According to rev-vdW-DF2, GeSe (P63mc) has an atomic volume of 28.6 Å^3/atom. When GeSe (Pnma) is measured, the volume is 22.91 Å³/atom (diffraction). At the SevenNet-0 (machine-learned potential) level, ScAlPAs (Pmm2) shows a lowest q = 0 optical phonon frequency ν_opt (minus sign if imaginary) of 97.65 cm^-1. At the DFT (PBE) level, an atomically thin sheet of LaLuGeI₂ (under an in-plane biaxial strain of +2.4%) shows a me* of 0.28 m₀. At the PET-OMAD-S+D3(BJ) (machine-learned potential) level, SnC₇ (P4̄3m) shows a lowest q = 0 optical phonon frequency ν_opt (minus sign if imaginary) of 312.3 cm^-1. According to DFT (PBEsol), Cs₂Pb₂Cl₃Br₃ (P4̄m2) (at p = 4 GPa) has a ΔV/V0 of -12.33 %. According to DFT (PBE), ZrCu (Pm-3m) (+1.5% biaxial strain in the (001) plane, other dimensions held) has a theoretical VBM–CBM gap of 0.00 eV. According to SevenNet-l3i5 (machine-learned potential), Y₂Sc₂GaN₅ (R3m) has a Voigt–Reuss–Hill shear modulus of 90.27 GPa, a Young's modulus (Voigt–Reuss–Hill average) of 231.9 GPa, an elastic tensor component C11 of 304.7 GPa, an elastic tensor component C12 of 126.2 GPa, an elastic tensor component C13 of 102.0 GPa and an elastic tensor component C33 of 343.8 GPa. At the DFT (PBE) level, InSb shows a bulk modulus K of 37 GPa. In the lab, it shows a bulk modulus of 47.4 GPa (zincblende). At the HSE06@PBE level, K2TaNbO6 (P4/mmm) shows a theoretical Eg (direct) of 3.636 eV. According to PBE+D3(BJ), InSb₃S₆ (R3m) (under +4.5% shear between [112̄0] and [11̄00]) has an average nearest-neighbor distance of 2.635 Å, a shortest bond length from Sb to its first coordination sphere of 2.598 Å and a longest Sb–X distance (X = first-shell neighbor) of 2.892 Å. At the MACE-MPA-0+D3(BJ) (machine-learned potential) level, InGaSSe (P3m1) (biaxial ε∥ = -2.4%, (0001) plane) shows a total energy per atom referenced to zero strain of 9.796 meV per atom and a ⟨σ∥⟩ (tension positive) of -2.629 GPa. According to rVV10, WHfSe₄ (P3m1) has an atomic volume of 23.7 Å^3/atom. At the DFT (PBEsol) level, an atomically thin sheet of As (uniaxially strained in-plane by +3%, normal to a shortest lattice vector, remaining dimensions unchanged) shows an E_vac − E_VBM of 4.27 eV. At the AM05 level, LiMnAs (P4/nmm) shows an electronic density of states near the Fermi level (within about 0.2 eV) of 0.457 states/eV per atom, a spin polarization near the Fermi level of 7.43 % and a maximum local spin moment of 1.751 μ_B. As measured, LiMnAs (tetragonal, antiferromagnetic, P4/nmm) has an ordered moment of 3.72 μB (for Mn, 1.6 K, neutron powder diffraction). At the SevenNet-0+D3(BJ) (machine-learned potential) level, CdHg₂Se₃ (P3m1) shows a lowest q = 0 optical phonon frequency ν_opt (minus sign if imaginary) of 17.30 cm^-1. At the DFT-LDA level, VFe₃N (P4/mmm) (remark: doubtful) shows an E_form of -0.41 eV per atom. According to MS2, an atomically thin sheet of HfZrS₄ (under an in-plane biaxial strain of +6%) has a theoretical Eg (direct) of 1.968 eV. At the rigid-ion Morse (force field) level, MnZnTi₂O₆ (R3) (remark: without LO-TO splitting) shows a highest-frequency Γ mode without LO–TO splitting of 790 cm^-1. At the DFT (PBEsol) level, PbSnO₂S (I4mm) shows an atomic volume of 16.7 Å^3/atom. At the PBE+D3(BJ) level, WMoS₃Se (P3m1) (at p = 3 GPa) shows a unit cell dimension a of 3.154 Å, a unit-cell edge length c of 11.91 Å, a ρ_calc of 7.362 g/cm³, an average nearest-neighbor distance of 2.415 Å, a shortest bond length from Mo to its first coordination sphere of 2.386 Å and a longest Mo–X distance (X = first-shell neighbor) of 2.509 Å. At the LDA (VWN) level, ZrPtS₄ (P2/m) shows a hole conductivity effective mass (directional harmonic mean) of 0.505 m₀. At the HSE06@PBE level, WMo3O12 (Pm) (-1.5% biaxial strain in the (001) plane, other dimensions held) shows a theoretical VBM–CBM gap of 2.68 eV. At the DFT (PBE) level, Ba2Pd7Hg3O14 (C2/m) (-1.2% uniaxial strain along [001]) shows an electronic density of states near the Fermi level (within about 0.4 eV) of 0.179 states/eV per atom, a total energy per atom referenced to zero strain of 0.762 meV per atom and a longitudinal stress in uniaxial tension (+) or compression (−) of -1.498 GPa. At the SevenNet-0 (machine-learned potential) level, Fe2PtNi (Pmmm) shows a Voigt–Reuss–Hill shear modulus of 61.36 GPa, a Young's modulus (Voigt–Reuss–Hill average) of 159.2 GPa, a Poisson's ratio from the Hill-averaged bulk and shear moduli of 0.297, a polycrystalline longitudinal sound velocity of 4.149 km s⁻¹, a transverse acoustic velocity vT in polycrystalline form of 2.228 km s⁻¹ and an elastic Debye temperature θD of 321.1 K. At the DFT (PBEsol) level, Ba₂FeNbO₆ (P4/mmm) (P4/mmm atomic arrangement with 67% mixed pairs) shows an electronic density of states near the Fermi level (within about 0.4 eV) of 0.211 states/eV per atom, a spin polarization near the Fermi level of -39.84 %, a maximum local spin moment of 3.561 μ_B and a total energy minus that of the P4/mmm configuration in which 33% of pairs are unlike of 4.025 meV per atom. According to DFT (PBE), SnSi₅C₆ (P3m1) (-1% uniaxial strain parallel to [0001]) has a unit cell dimension a of 3.181 Å, a unit-cell edge length c of 15.52 Å, a ρ_calc of 4.045 g/cm³, an average nearest-neighbor distance of 1.897 Å, a shortest bond length from Sn to its first coordination sphere of 2.054 Å and a longest Sn–X distance (X = first-shell neighbor) of 2.194 Å. According to DFT (PBEsol), Be3ZnO3S (Pm) has an E_form of -1.92 eV per atom. At the r2SCAN meta-GGA level, CdHg₂Te₃ (C2) (+3% uniaxial strain parallel to [100]) shows an atomic volume of 33.1 Å^3/atom. At the PET-OMAD-S (machine-learned potential) level, TaWCN (Cm) (remark: without LO-TO splitting) shows a highest-frequency Γ mode without LO–TO splitting of 673 cm^-1. At the HSE06@PBE level, Mo2SSe2Te (P3m1) (+0.5% biaxial strain in the (0001) plane) shows a theoretical VBM–CBM gap of 0.80 eV. According to r2SCAN meta-GGA, Al₂NP (R3m) (-0.8% uniaxial strain parallel to [11̄00]) has an atomic volume of 15.0 Å^3/atom. At the LAK level, MgCdO₂ (P4/mmm) shows a theoretical VBM–CBM gap of 1.35 eV.